Computed values

At the GFN1-xTB (tight binding) level, Sn3Ge2Si3 (P3m1) (at 3 GPa) shows a volume of 25.2 Å³/atom.

At the r2SCAN level, trigonal Mg2SiO4 (P-3m1) (-1.5% uniaxial deformation along [1-100]) shows a volume of 10.3 Å³/atom. As measured, unstrained Mg2SiO4 (Pnma) has a volume of 10.34 Å³/atom (diffraction).

At the r2SCAN level, tetragonal RuSrO3 (I4/mcm) (P = 4.5 GPa) shows a change in volume of -2.265 %.

According to r2SCAN, tetragonal Mg4NaPAs2 (P4/mmm) has an electron effective mass of 0.40 m_e.

According to PBEsol, monoclinic PdPt3Ge4 (Pm) (remark: without LO-TO splitting) has a highest zone-center phonon of 249 cm-1.

According to MACE-MPA-0 (machine-learned potential), orthorhombic ordered Ti2Zn0.5Cd0.5 (Pmmn) has a volume of 17.2 Å³/atom.

According to HSE06, monoclinic GaFeInF6 (C2) (moments alternating up-down-up-down) has a calculated band gap of 3.55 eV.

According to LDA, orthorhombic ZrSe3 (Cmcm) (-3% (010) biaxial strain) has a density of states within about 0.2 eV of the Fermi level of 0.129 states/eV per atom.

According to r2SCAN, orthorhombic Al4Cu3PtTa4 (Amm2) (P = 10 GPa) has a calculated band gap of 0.00 eV.

At the PBEsol level, tetragonal ReRb2CsO4 (I-4) shows a volume of 21.7 Å³/atom.

According to HSE06, trigonal SnHfZrSe6 (P3m1) (remark: doubtful: it includes the strain energy of another functional's geometry) has a formation energy of -1.15 eV/atom.

According to MVS, tetragonal FeIrLuB2 (I-4m2) has a density of states within about 0.2 eV of the Fermi level of 0.429 states/eV per atom.

According to PBEsol, tetragonal Cu2BeGeS4 (I-4) has an onset of strong absorption (10 per μm) of 1.656 eV, a reflectance at 589 nm of 29.32 %, a refractive index at 589 nm of 2.845, an extinction coefficient at 589 nm of 1.147, a refractive index at 193 nm of 2.464 and an extinction coefficient at 193 nm of 1.711.

According to PBEsol, trigonal V2PbSrO8 (P-3) has a volume of 16.0 Å³/atom.

At the HSE06 level, tetragonal Sc4Sb2PSe (P4/mmm) (cell parameters taken from Sc4As2PSe) shows an elastic constant C33 of 307.0 GPa, an elastic constant C44 of 41.00 GPa, a Poisson's ratio (Hill average) of 0.277, a longitudinal speed of sound in a polycrystal of 6.271 km/s, a transverse speed of sound in a polycrystal of 3.481 km/s and an elastic Debye temperature of 426.4 K.

At the B3LYP level, Al4CN2O (I-42m) shows a calculated band gap of 3.67 eV.

According to r2SCAN+rVV10, cubic FeMo3 (Pm-3n) has a density of states within about 0.2 eV of the Fermi level of 0.709 states/eV per atom and a largest spin moment on one atom of 2.578 μB.

According to LAK, Ti3Co7 (C2/m) (at 10 GPa) has a density of states within about 0.2 eV of the Fermi level of 0.707 states/eV per atom.

According to SG4, orthorhombic Zn2HgTe3 (Imm2) has a hole mass (harmonic mean over directions) of 0.116 m_e, a shear modulus (Hill average) of 19.43 GPa, a Young's modulus (Hill average) of 51.27 GPa, a Poisson's ratio (Hill average) of 0.319 and a longitudinal speed of sound in a polycrystal of 3.327 km/s.

According to r2SCAN+D3(BJ), trigonal NbHf2S3Te3 (P3m1) (-2% (0001) biaxial strain) (remark: doubtful) has an energy relative to the unstrained cell of 8.220 meV/atom.

At the SevenNet-0 (machine-learned potential) level, cubic AuRh2Ge (Fm-3m) shows a volume of 15.3 Å³/atom.

According to SOGGA11, rhombohedral Al2Ga3P4As (R3m) has a volume of 20.8 Å³/atom.

According to PBEsol, monoclinic Al2Ga2AgCu3Te8 (C2) (under biaxial strain of +1.6% in the (001) plane, other dimensions fixed) (remark: doubtful: the gap is so narrow that the bands may be crossed or inverted) has a calculated band gap of 0.04 eV.

According to HSE06, tetragonal AlK3F6 (I4/m) (cell parameters taken from Rb3AlF6) has a calculated smallest direct gap of 8.029 eV.

According to HISS, orthorhombic NbAg3Se2Te2 (Fmm2) has an electron effective mass of 0.73 m_e.

At the r2SCAN+D3(BJ) level, CdI2-type ZrTe2 (-1% uniaxial deformation along [11-20]) shows a density of states within about 0.2 eV of the Fermi level of 0.237 states/eV per atom, a mean Fermi velocity of 4.077 10⁵ m/s, an energy relative to the unstrained cell of 0.713 meV/atom and a uniaxial stress, positive in tension of -0.749 GPa.

According to SevenNet-l3i5 (machine-learned potential), tetragonal Zn2Pt3V (P4/mmm) (+0.8% (001) biaxial strain) has an energy relative to the unstrained cell of 1.219 meV/atom and a mean in-plane stress, positive in tension of 1.670 GPa.

According to PBEsol, tetragonal Al4InN2P3 (I-4m2) has a volume of 16.5 Å³/atom.

According to HSE06, orthorhombic YbI2 (Pnma) (cell parameters taken from EuI2) has an electron effective mass of 0.29 m_e.

At the PET-MAD-S 1.6+D3(BJ) (machine-learned potential) level, hexagonal La2Te2HF (P-6m2) shows a formation energy of -2.32 eV/atom.

At the r2SCAN level, tetragonal Cu2RhTi (I4/mmm) (+1.5% uniaxial deformation along [100]) shows a volume of 13.1 Å³/atom.

According to r2SCAN, tetragonal Bi2RhIrBa2F2 (P-4m2) has a density of 9.046 g/cm³, a mean distance to the nearest neighbour of 2.683 Å, a lattice constant a of 4.549 Å, a lattice constant c of 9.100 Å and a mean distance from the Bi site to its 4 nearest neighbours of 2.691 Å.